Simulation summary

crystal & space group & case & functional & remark & result & measured \\
\hline
Nb3V2W3 & Immm & - & HISS & - & calculated band gap 0.00 eV & - \\
Ta2OsIr2NiZn2 & P-4m2 & - & GGA-PBEsol & - & density of states within about 0.2 eV of the Fermi level 0.467 states/eV per atom & - \\
rhombohedral BiAlO3 & R3c & uniaxially strained by +2.4% along [11-20], zero transverse strain & MS2 & - & mean electron effective mass 0.37 electron masses & - \\
Sc4RuPd2Zn & R-3m & - & r²SCAN & - & volume 17.6 Å³ per atom & - \\
Hf4InGaC2 & R-3m & - & PET-MAD-S 1.6 (machine-learned potential) & - & volume 16.8 Å³ per atom & - \\
V3Re5 & P4/mmm & - & MGGAC & - & density of states within about 0.2 eV of the Fermi level 0.688 states/eV per atom & - \\
NaTaO3 & Pnma & at 3 GPa & GLLB-SC & - & hole mass (harmonic mean over directions) 2.457 m_e & - \\
L12 Ni3Al & - & (001) in-plane biaxial strain of +2% & AM05 & - & net magnetic moment 0.16 μB per atom & unstrained Ni3Al (Pm-3m): net moment = 0.0563 μB/atom (at a low temperature) \\
LuSbO4 & I41/amd & - & HSE & - & formation energy -2.29 eV per atom & - \\
body-centered tetragonal NbO2 & I41/a & - & PET-OMat-S (machine-learned potential) & - & elastic constant C44 79.99 GPa; Poisson's ratio (Hill average) 0.316; longitudinal speed of sound in a polycrystal 7.777 km/s; transverse speed of sound in a polycrystal 4.037 km/s; elastic Debye temperature 583.3 K & C44 = 94 GPa (low-temperature phase (distorted rutile), at low temperature), Poisson's ratio = 0.319 (tetragonal, 296 K, Hill average from single-crystal constants, ultrasonic pulse), longitudinal speed of sound = 7.877 km/s (tetragonal, 298 K, Hill average from single-crystal constants, ultrasonic pulse), transverse speed of sound = 4.069 km/s (tetragonal, 298 K, Hill average from single-crystal constants, ultrasonic pulse), Debye temperature = 596 K (low-temperature phase (distorted rutile), from elastic constants) \\
TiPt & R-3m & - & DFT-LDA & - & volume 15.0 Å³ per atom & TiPt (Pm-3m): volume = 16.26 Å³/atom (diffraction) \\
Nb4W2Mo3 & P-3m1 & (0001) in-plane biaxial strain of +1% & r²SCAN & - & lattice constant a 4.588 Å; lattice constant c 8.293 Å; density 11.28 g/cm³; mean distance to the nearest neighbour 2.725 Å; shortest distance from W to its first shell of neighbours 2.675 Å; longest distance from W to its first shell of neighbours 2.821 Å & - \\
TaMo15 & Pm-3m & - & GGA-PBEsol & - & density of states within about 0.4 eV of the Fermi level 0.598 states/eV per atom; shear modulus (Hill average) 123.9 GPa; Young's modulus (Hill average) 323.6 GPa; elastic constant C11 481.6 GPa; elastic constant C12 176.5 GPa; Poisson's ratio (Hill average) 0.306 & - \\
Mn2Au3 & I4/mmm & (001) in-plane biaxial strain of +2% & DFT-LDA & - & volume 15.8 Å³ per atom & - \\
CuNiO2 & Pmmm & uniaxially strained by +1% along [010], zero transverse strain & GGA-PBEsol & - & density of states within about 0.4 eV of the Fermi level 0.559 states/eV per atom; energy relative to the unstrained cell 0.770 meV/atom; uniaxial stress, positive in tension 2.402 GPa & - \\
YTaO4 & Cmc21 & -3% uniaxial deformation along [001] & GGA-PBEsol & - & hole mass (harmonic mean over directions) 1.929 m_e; energy relative to the unstrained cell 7.868 meV/atom; uniaxial stress, positive in tension -6.154 GPa & - \\
Co4Mo3 & I4/mmm & - & r²SCAN & - & density 9.908 g/cm³; mean distance to the nearest neighbour 2.489 Å; lattice constant a 3.056 Å; lattice constant c 18.79 Å; mean distance from the Co site to its 8 nearest neighbours 2.519 Å & - \\
CdZn4S2Te3 & Cm & - & GGA-PBEsol & - & volume 25.3 Å³ per atom & - \\
YFeSi & Pnma & - & MS2 & - & density of states within about 0.4 eV of the Fermi level 0.967 states/eV per atom & - \\
ScHfN & P-6m2 & - & OFR2 & - & volume 15.2 Å³ per atom & - \\
Hf2Co3Zn & P-3m1 & - & GGA-PBEsol & - & volume 13.7 Å³ per atom & - \\
HgIn2PbI3Cl & P-1 & P1 order with 47% unlike pairs & MACE-MPA-0 (machine-learned potential) & - & transverse speed of sound in a polycrystal 0.948 km/s; elastic Debye temperature 92.14 K & - \\
Sc4In3N7 & I4/mmm & +1% equibiaxial strain in (001), other strain components zero & r²SCAN & - & mean distance to the nearest neighbour 2.251 Å; shortest distance from Sc to its first shell of neighbours 2.209 Å; longest distance from Sc to its first shell of neighbours 2.311 Å & - \\
IrTl2PO8 & Cmmm & - & MACE-MPA-0 (machine-learned potential) & - & lowest optical phonon at the zone centre (negative if imaginary) -38.90 cm⁻¹ & - \\
fergusonite YNbO4 & C2/c & - & PBE0 & - & calculated band gap 5.98 eV & optical gap = 4.4 eV (at an unstated temperature, from Tauc plots of transmittance, on a single crystal) \\
MgSnO3 & P4mm & on the lattice of MgTiO3 & r2SCAN+D3(BJ) & - & mean distance to the nearest neighbour 1.968 Å; mean distance from the Sn site to its 5 nearest neighbours 1.962 Å & - \\
Fe3Co4Ni5 & Pmm2 & - & TPSS & doubtful: it includes the strain energy of another functional's geometry & formation energy -0.05 eV per atom & - \\
MoAu5 & P-62m & (0001) in-plane biaxial strain of +1% & HSE & doubtful: the run may have ended in a false, metastable or unconverged electronic or spin state & net magnetic moment 0.22 μB per atom & - \\
LiLa2FeO6 & R-3 & - & HSE & not the ground state & calculated band gap 2.66 eV & - \\
Ni4Au2CuAgPb8 & C2/m & - & GGA-PBEsol & - & density of states within about 0.4 eV of the Fermi level 0.553 states/eV per atom & - \\
ZrTi2Pt3Si3 & P3m1 & (0001) in-plane biaxial strain of -2% & PBEsol+DMFT & - & largest lasting moment of a d shell in the paramagnet 0.000 μB; largest instantaneous moment of a d shell 1.575 μB & - \\
PdS & P63/mmc & - & GGA-PBEsol & - & lattice constant a 3.587 Å; lattice constant c 5.648 Å; density 7.309 g/cm³; mean distance to the nearest neighbour 2.506 Å; shortest distance from Pd to its first shell of neighbours 2.506 Å; longest distance from Pd to its first shell of neighbours 2.824 Å & PdS (tetragonal, P42/m): density = 6.7 g/cm³ (298 K) \\